1. CaNiO3 (Pnma): DFT-r2SCAN formation energy from the elements -1.82 eV/atom
2. monoclinic LuOF: DFT-HSE06 formation energy from the elements -3.98 eV/atom
3. Ba2FeH6 (Fm-3m): DFT-r2SCAN formation energy from the elements -0.54 eV/atom
4. RbSrAs (Pnma): r2SCAN+rVV10 formation energy from the elements -1.00 eV/atom
5. Li2Co3MnO6 (C2/m): r2SCAN+U formation energy from the elements -1.68 eV/atom
6. CsK (Cmcm): DFT-PBE formation energy from the elements 0.01 eV/atom
7. LiCoO2 (I-42d): r2SCAN+U formation energy from the elements -1.54 eV/atom [experiment: LiCoO2 (R-3m): formation enthalpy -678.1 kJ/mol (powder, 298 K, high-temperature oxide melt drop solution calorimetry)]
8. Tm3Pt (Pm-3m): DFT-PBE formation energy from the elements -0.41 eV/atom